Computed values

| Crystal | Space group | System | Functional | Remark | Result | expt. |
|---|---|---|---|---|---|---|
| rhombohedral AlGaO3 | R3m, rhombohedral | at 2 gigapascals | HSE06+BSE | - | RI at 589 nm (incl. excitons) 1.918 | - |
| tetragonal Sr3SiO5 | I4/mcm, tetragonal | - | SevenNet-0+D3(BJ) (machine-learned potential) | - | atomic volume 14.2 Å³/atom | Sr3SiO5 (P4/ncc): volume = 14.45 Å³/atom (diffraction) |
| cubic TaLi3Se4 | P-43m, cubic | - | PBEsol | - | static relative permittivity 4.3 | - |
| tetragonal SiGe7 | P-4m2, tetragonal | -3% uniaxial deformation along [110], cell otherwise fixed | GFN1-xTB (tight binding) | - | E_strain 7.131 meV/atom; uniaxial normal stress (compression negative) -3.155 GPa | - |
| rhombohedral Ga4InPAs4 | R3m, rhombohedral | at 2 gigapascals | TASK | - | calculated band-gap energy 1.23 eV | - |
| orthorhombic TiAgNaRb2Se4 | C222, orthorhombic | - | optB88-vdW | - | hole effective mass mh* harmonically averaged over directions 0.903 m_e | - |
| rhombohedral TiSiC2 | R3m, rhombohedral | - | HISS | - | incompressibility 210 GPa | - |
| monoclinic SrOBr | C2/m, monoclinic | at 3 gigapascals | LDA | without LO-TO splitting | top zone-centre optical mode 851 cm^-1 | - |
| orthorhombic Pt2Rb2CsFrH4 | Amm2, orthorhombic | - | PET-MAD-S 1.6 (machine-learned potential) | - | atomic volume 25.4 Å³/atom | - |
| tetragonal PbSr4Se5 | I4/m, tetragonal | - | SOGGA11 | - | hole effective mass mh* harmonically averaged over directions 0.446 m_e | - |
| CuAuIn4 | P4/mmm | - | r2SCAN | - | E_form -0.19 eV per atom | - |
| tetragonal Ni2CoFe | P4/mmm, tetragonal | - | SCAN | doubtful: it includes the strain energy of another functional's geometry | E_form -0.14 eV per atom | - |